First-principles data

tetragonal ordered Al0.75In0.25N (I4/mmm, no. 139), -1.2% uniaxial strain parallel to [001] by DFT-LDA → theoretical minimum direct energy gap 2.950 eV
orthorhombic SnF2Br2 (Cmmm, no. 65), -1.2% (010) biaxial strain by HSE06 hybrid DFT → theoretical minimum direct energy gap 2.706 eV
orthorhombic ScYAl2O6 (Imm2, no. 44) by HSE06 hybrid DFT → theoretical minimum direct energy gap 5.571 eV
rhombohedral YAlO3 (R-3c, no. 167) by DFT (PBEsol) → theoretical minimum direct energy gap 5.111 eV
orthorhombic SnGeSi2O8 (Cmm2, no. 35), -2% uniaxial strain parallel to [100] by HSE06@PBE → theoretical minimum direct energy gap 4.113 eV
trigonal AlB5N4P2 (P3m1, no. 156) by r²SCAN+rVV10 → theoretical minimum direct energy gap 0.651 eV
tetragonal Pb2ZrTiO6 (P4mm, no. 99) by DFT-LDA → theoretical minimum direct energy gap 2.058 eV
cubic InP (F-43m, no. 216) by GW (G0W0@PBE) → theoretical minimum direct energy gap 0.889 eV [experiment: band gap 1.3 eV (300 K)]
trigonal Lu2Ge2O5 (P-3m1, no. 164) by HSE06@PBE → theoretical minimum direct energy gap 1.852 eV
h-BN (P63/mmc), +3.6% uniaxial strain along [1-100], other dimensions held by HSE06@PBE → theoretical minimum direct energy gap 4.657 eV [experiment: BN (hexagonal (h-BN), P63/mmc): smallest direct gap 6.45 eV (film, doped, 300 K, photocurrent excitation spectroscopy)]
trigonal CaCdZnS3 (P3m1, no. 156), +2% (0001) biaxial strain by HSE06 hybrid DFT → theoretical minimum direct energy gap 2.385 eV
PbAl2ZrO6 (R32) by r²SCANh → theoretical minimum direct energy gap 3.956 eV